Pb4Hf3O10 (I4/mmm) was studied in HSE06, where its calculated lowest direct bandgap equals 3.163 eV. LiCu3ZrTe4 (P-43m) was studied in HSE03, where its calculated energy gap equals 1.98 eV. Within r2SCAN+D3(BJ), AuAsS (Pca2<sub>1</sub>) ((001)-plane biaxial strain: +3%, cell clamped out of plane) is found to have a mean in-plane stress σ<sub>∥</sub> (positive = tensile) of 3.237 GPa. Within LDA, CaF2 (Fm-3m) (+3% biaxial strain in the (110) plane, other dimensions held) is found to have a calculated lowest direct bandgap of 6.745 eV. Measurements on unstrained CaF2 (Fm-3m) find a smallest direct gap of 12.1 eV (far-UV reflectance).